In the lab, GeS (orthorhombic layered, Pnma) shows an ionisation energy of 5.74 eV (XPS). Within PBE, a sheet of orthorhombic GeS [Pnma] (2 layers) is found to have an ionization potential of 5.00 eV.
A substitutional Ga impurity at the Sn site in SnGe [R3̄m] (substituted fraction x = 1/14) was studied in PBEsol, where its density of states within about 0.4 eV of the Fermi level equals 0.130 states/eV per atom.
Within MACE-MPA-0 (machine-learned potential), a neutral Zn-on-Se antisite in Zn4TeSe3 [P-43m] (32-atom cell, from the pure elements) is found to have a formation energy of 3.12 eV.
A neutral N antisite on the C site in Hf₂TiCN₂ [Imm2] (30-site supercell) was studied in PBE, where its mean outward shift of the defect site's first shell of neighbours equals 0.020 Å and its largest shift of a host atom equals 0.041 Å.
Within BLYP, a substitutional In impurity at the Zn site (next to 1 S and 3 Se) in Zn₂SSe [P3m1] (substituted fraction x = 1/18) (remark: doubtful) is found to have a net spin moment of the cell of 0.500 μB and a largest spin moment on one atom of 0.142 μB.
The (110) surface of Rb4HCl3 [P4/mmm] (16.1 Å film) was studied in LDA (remark: doubtful: it includes the strain energy of another functional's geometry), where its surface energy equals 0.16 J/m2.
The (112̄0) facet of HfNbCrN₃ [P3m1] (film thickness 7.9 Å) was studied in r²SCAN (remark: doubtful: it includes the strain energy of another functional's geometry), where its surface energy equals 2.57 J/m2.
Within PBEsol, the (010) facet of HfRuTiN₃ [Imm2] (film thickness 8.3 Å) is found to have a mean distance to the nearest neighbour of 2.034 Å, a distance between the film's outermost nuclei of 6.539 Å and a shortest distance between two atoms of 1.961 Å.
Measurements on bulk CuP2 (P21/c) find a band gap of 1.55 eV (optical absorption edge at room temperature). Within r²SCAN, the (110) facet of copper diphosphide (CuP₂) [P2₁/c] (film thickness 3.5 Å) is found to have a calculated band gap of 0.42 eV.
Within PBE+D3(BJ), a neutral Se-site vacancy (site 1 of 5) in Hf₃SSe₅ [Cm] (pure-element reservoirs, 27-atom supercell) is found to have a formation energy of 3.47 eV.
The (112̄0) facet of TiNbC₂ [R3̄m] (film thickness 9.3 Å) was studied in PBEsol, where its density of states within about 0.2 eV of the Fermi level equals 0.365 states/eV per atom.
The (010) facet of copper diselenide (CuSe₂) [Pnnm] (film thickness 9.2 Å) was studied in PET-OMAD-S (machine-learned potential), where its surface energy equals 0.22 J/m2.
Within PBEsol, VSe [P63/mmc] is found to have a magnetic moment of 1.02 μB/atom.
In the lab, TiO2 (phase not stated) shows a band gap of 3.2 eV (pure). titanium(IV) oxide (TiO₂) [P6₂22] was studied in r²SCAN, where its calculated band gap equals 3.86 eV.
AlVC₂ [P6₃mc] was studied in PET-OMat-S (machine-learned potential), where its volume equals 11.8 Å³/atom.
The (010) surface of NaHfGa8 [C2/m] (9.0 Å film) was studied in PBEsol, where its mean distance to the nearest neighbour equals 2.689 Å, its distance between the film's outermost nuclei equals 7.643 Å and its shortest distance between two atoms equals 2.596 Å.
S substituting for N (site 4 of 4) in α-Si3N4 [P31c] (1 in 16) was studied in r²SCAN+D3(BJ) (remark: doubtful: it includes the strain energy of another functional's geometry), where its substitution energy equals 5.24 eV.
As measured, In (I4/mmm) has a work function of 4.12 eV. Within PBE+D3, the (110) facet of indium metal (In) [Im3̄m] (film thickness 10.8 Å) is found to have a work function of 3.72 eV.
Within LDA, a two-dimensional crystal of PbHgSe₂ [R3m] (3-layer) (remark: doubtful) is found to have an ionization potential of 5.32 eV.
Within r²SCAN0, a neutral Se vacancy in Cd4SSeTe2 [R3m] (32-atom cell) is found to have a calculated widest gap near the Fermi level of 1.900 eV and a calculated gap between filled and empty levels of 1.900 eV.
Within revPBE+SOC, the (100) facet of TiNb [Cmmm] (film thickness 8.2 Å) is found to have a work function of 3.35 eV.
Within r²SCAN+D3(BJ), Sb₆SSe₄Te₄ [Cm] is found to have an electron effective mass of 0.19 m_e.
zirconium(III) chloride (ZrCl₃) [P6₃/mcm] was studied in r²SCAN+rVV10 (remark: doubtful), where its density of states within about 0.4 eV of the Fermi level equals 0.218 states/eV per atom.
Si₅C₂Ge₃ [I4̄m2] was studied in PET-OMAD-S (machine-learned potential), where its formation energy equals 0.25 eV/atom.